According to r2SCAN meta-GGA, Na2Cr2TiS6 (C2/m) has a highest phonon frequency ω_max of 386 cm-1, a highest long-wavelength LO phonon frequency ωLO of 384 cm-1, a mean vibrational frequency of 223 cm-1, a Debye temperature θD from the average phonon frequency of 428 K, a max. phononic bandgap width of 0 cm-1 and a zero-point energy of 41.5 meV per atom.
At the r2SCAN meta-GGA level, the barium lanthanum oxide Ba5LaO6 (C2/m, #12) (remark: may be too low, without LO-TO splitting) shows a highest phonon frequency ω_max of 378 cm-1.
According to r²SCAN+rVV10, Se2S (P2_1, #4) has a highest phonon frequency ω_max of 359 cm-1, a highest long-wavelength LO phonon frequency ωLO of 352 cm-1, a mean vibrational frequency of 164 cm-1, a Debye temperature θD from the average phonon frequency of 315 K, a max. phononic bandgap width of 78 cm-1 and a zero-point energy of 30.5 meV per atom.
At the r2SCAN meta-GGA level, sinoite (Si2ON2) shows a highest phonon frequency ω_max of 1228 cm-1, a highest long-wavelength LO phonon frequency ωLO of 1228 cm-1, a mean vibrational frequency of 609 cm-1, a Debye temperature θD from the average phonon frequency of 1169 K, a max. phononic bandgap width of 125 cm-1 and a zero-point energy of 113.3 meV per atom.
According to r2SCAN meta-GGA, CaBi(BO3)2 (R-3, #148) (remark: may be too low, without LO-TO splitting) has a highest phonon frequency ω_max of 1253 cm-1.
According to r2SCAN meta-GGA, CsCl-type YbCd has a highest phonon frequency ω_max of 109 cm-1, a mean vibrational frequency of 77 cm-1, a Debye temperature θD from the average phonon frequency of 148 K, a max. phononic bandgap width of 0 cm-1, a zero-point energy of 14.3 meV per atom and a mass-specific isochoric heat capacity at 298 K of 0.173 kJ/(kg K).
According to r2SCAN meta-GGA, Ba2Sc2O5 (Pbam) has a highest phonon frequency ω_max of 730 cm-1, a highest long-wavelength LO phonon frequency ωLO of 730 cm-1, a mean vibrational frequency of 288 cm-1, a Debye temperature θD from the average phonon frequency of 553 K, a max. phononic bandgap width of 27 cm-1 and a zero-point energy of 53.6 meV per atom.
At the r²SCAN+rVV10 level, ZnGa2TeSe3 (P1, #1) shows a highest phonon frequency ω_max of 268 cm-1, a highest long-wavelength LO phonon frequency ωLO of 268 cm-1, a mean vibrational frequency of 152 cm-1, a Debye temperature θD from the average phonon frequency of 292 K, a max. phononic bandgap width of 0 cm-1 and a zero-point energy of 28.3 meV per atom.
At the r2SCAN meta-GGA level, C54-TiSi2 shows a highest phonon frequency ω_max of 443 cm-1, a mean vibrational frequency of 281 cm-1, a Debye temperature θD from the average phonon frequency of 539 K, a max. phononic bandgap width of 0 cm-1, a zero-point energy of 52.3 meV per atom and a mass-specific isochoric heat capacity at 298 K of 0.614 kJ/(kg K). Measurements on it find a Debye temperature of 727 K (single crystal, from elastic constants, Hill average of Nakamura's measured single-crystal elastic constants).
According to r2SCAN meta-GGA, the zinc indium tin oxide ZnIn2SnO6 (R3, #146) has a highest phonon frequency ω_max of 653 cm-1, a highest long-wavelength LO phonon frequency ωLO of 651 cm-1, a mean vibrational frequency of 334 cm-1, a Debye temperature θD from the average phonon frequency of 641 K, a max. phononic bandgap width of 13 cm-1 and a zero-point energy of 62.1 meV per atom.
According to r2SCAN meta-GGA, the thulium copper sulfide TmCuS2 (Pnma, #62) has a highest phonon frequency ω_max of 374 cm-1, a highest long-wavelength LO phonon frequency ωLO of 374 cm-1, a mean vibrational frequency of 178 cm-1, a Debye temperature θD from the average phonon frequency of 341 K, a max. phononic bandgap width of 45 cm-1 and a zero-point energy of 33.1 meV per atom.
At the r²SCAN+U level, the barium cobalt tin oxide BaCo2Sn2O7 (C2/m, #12) shows a highest phonon frequency ω_max of 778 cm-1, a highest long-wavelength LO phonon frequency ωLO of 775 cm-1, a mean vibrational frequency of 311 cm-1, a Debye temperature θD from the average phonon frequency of 596 K, a max. phononic bandgap width of 34 cm-1 and a zero-point energy of 57.8 meV per atom.
According to r2SCAN meta-GGA, ScSbO4 (Cmmm, #65) has a highest phonon frequency ω_max of 837 cm-1, a highest long-wavelength LO phonon frequency ωLO of 837 cm-1, a mean vibrational frequency of 395 cm-1, a Debye temperature θD from the average phonon frequency of 757 K, a max. phononic bandgap width of 0 cm-1 and a zero-point energy of 73.4 meV per atom.
According to r2SCAN meta-GGA, clinopyroxene NaScGe2O6 has a highest phonon frequency ω_max of 936 cm-1, a highest long-wavelength LO phonon frequency ωLO of 936 cm-1, a mean vibrational frequency of 384 cm-1, a Debye temperature θD from the average phonon frequency of 737 K, a max. phononic bandgap width of 177 cm-1 and a zero-point energy of 71.5 meV per atom.
At the r2SCAN meta-GGA level, the barium titanium fluoride BaTi2F10 (C2/c, #15) shows a highest phonon frequency ω_max of 740 cm-1, a highest long-wavelength LO phonon frequency ωLO of 740 cm-1, a mean vibrational frequency of 300 cm-1, a Debye temperature θD from the average phonon frequency of 575 K, a max. phononic bandgap width of 0 cm-1 and a zero-point energy of 55.8 meV per atom.
At the r2SCAN meta-GGA level, VSbO4 (I4_1md, #109) (remark: may be too low, without LO-TO splitting) shows a highest phonon frequency ω_max of 764 cm-1.